Computed values

Formula, Symmetry, Case, Functional, Remark, Result, measured
CaCdGeP2, P63mc, -, PBEsol, -, cell volume per atom 22.7 Å^3/atom, -
ordered Ge0.2Si0.8C, I-4m2, "neutral point defect C_i, 50-atom cell", TASK, -, net spin magnetization integrated over the cell 2 Bohr magnetons; largest local spin magnetic moment μ_spin 0.265 Bohr magnetons, -
V2TaNbO8 (vanadium tantalum niobium oxide), Immm, -, PBEsol, doubtful: it includes the strain energy of another functional's geometry, ΔH_mix relative to VNbO4 (Cmmm) and VTaO4 (Cmmm) -0.410 meV per atom, -
WMo3S4Te4, P3m1, "point defect Fe_Mo (site 1 of 3), 1 in 9", rVV10, -, energy of substitution 1.97 eV, -
InS, -, sheet, LDA, -, ionization potential 6.61 eV, -
ZnGeAs2, R3m, "(11-20) surface, 8.0 Å film", r2SCAN, -, ionization potential 5.07 eV, -
W2MoS3Se3, Cm, -, rev-vdW-DF2, doubtful, effective mass of electrons 0.58 m₀, -
rock-salt NaCl, Fm-3m, "(110) surface, 6.0 Å film", PBE, -, surface formation energy 0.34 J/m^2, NaCl (Fm-3m): surface energy = 0.3 J/m² (experimental)
beta-NaFeO2-type LiGaS2(110), -, 10.1 Å film, PBEsol, -, surface formation energy 0.67 J/m^2, -
WSeTe, P-3m1, "sheet, 3 layers", HSE06@PBE, -, theoretical lowest direct band-gap energy E_dir 1.773 eV, -
ordered Mg0.5Cd0.5Se(110), I-42d, 6.4 Å film, PBE0@PBE, -, ionization potential 6.86 eV, -
Mg2PCl, P3m1, -, RPBE, doubtful: it includes the strain energy of another functional's geometry, E_f -1.05 eV/atom, -
Hg3AsSe3SI, P63mc, "two-dimensional crystal, 3 layers", PBEsol+D3(BJ), -, effective mass of electrons 0.22 m₀, -
ZrSeTe, P-3m1, "point defect As_Se, 1 in 8", PBEsol, -, average DOS within approximately ±0.4 eV of the Fermi level 0.281 states/eV per atom, -
NiCuAl intermetallic, P3m1, "(11-20)-oriented surface, 6.7 Å film", PET-OMat-S (machine-learned potential), -, surface formation energy 1.57 J/m^2, -
ordered In0.75Ga0.25N, P-43m, -, PBEsol, -, cell volume per atom 14.4 Å^3/atom, -
TaW2MoN4 (tantalum tungsten molybdenum nitride), P3m1, "(11-20)-oriented surface, 4.3 Å film", r2SCAN, -, E_vac − EF 3.97 eV, -
Hf3ZrS6Se2, Cm, "neutral point defect Se_S (site 4 of 6), 24-atom cell", PBE+D3(BJ), -, average outward displacement of the defect's nearest neighbors 0.030 Å; displacement d_max of the most displaced host atom 0.043 Å, -
TaAs (tantalum arsenide), I41md, "(100)-oriented surface, 3.4 Å film", PBEsol, -, ionization potential 4.98 eV, -
CaCu5, P6/mmm, "Y substituting for Ca, 1 in 6", PBEsol, -, energy of substitution -0.42 eV, -
3R-MoS2, R3m, "two-dimensional crystal, 3 layers", r²SCAN+D3(BJ), -, orientationally averaged effective hole mass (harmonic average) 0.815 m₀, -
TaNbP2, Cm, "neutral P vacancy (site 2 of 6), 36-atom cell", r2SCAN, -, average outward displacement of the defect's nearest neighbors 0.016 Å; displacement d_max of the most displaced host atom 0.059 Å, -
Ga5AlN6 (gallium aluminum nitride), P31m, "neutral point defect V_Ga (site 1 of 2), 36-atom cell, from the pure elements", PBE+D3(BJ), doubtful: it includes the strain energy of another functional's geometry, defect formation energy 7.49 eV, -
MgAl2TiO6 (magnesium aluminum titanium oxide), P-3m1, "neutral point defect V_Mg, 40-atom cell", PBEsol, "doubtful: the moment doesn't fit the electron count, so bands are partly filled on this k-mesh", net spin magnetization integrated over the cell 2.103 Bohr magnetons; largest local spin magnetic moment μ_spin 0.287 Bohr magnetons, -
In3NPAs(11-20), P3m1, 8.0 Å film, PBEsol, -, electron affinity (EA) 4.50 eV, -
zinc-blende BP, F-43m, "(110) surface, 8.0 Å film", PBE, -, theoretical lowest direct band-gap energy E_dir 1.157 eV, "BP (F-43m): smallest direct gap = 4.25 eV (film, photo- and electroreflectance)"
InCu3O2 (indium copper oxide), R-3m, "(0001)-oriented surface, 6.5 Å film", PBEsol, -, surface formation energy 0.11 J/m^2, -
Ta2NbCo3Ge2Si, Amm2, -, PBEsol, -, total magnetic moment per atom 0.12 μB per atom, -
ordered W0.5Mo0.5Te2, P-6m2, -, PBE, -, theoretical max. energy gap near EF 0.716 eV; theoretical gap between the highest occupied and lowest unoccupied levels 0.716 eV, -
InAlPAs, Cc, -, HSE06@PBE, -, theoretical max. energy gap near EF 2.074 eV; theoretical gap between the highest occupied and lowest unoccupied levels 2.074 eV, -
Cd2ZnTe3 (cadmium zinc telluride), Cm, -, LDA, -, theoretical max. energy gap near EF 0.659 eV; theoretical gap between the highest occupied and lowest unoccupied levels 0.659 eV, -
IrNiSi2, Pmn21, "(100) surface, 7.0 Å film", r2SCAN, -, E_vac − EF 4.94 eV, -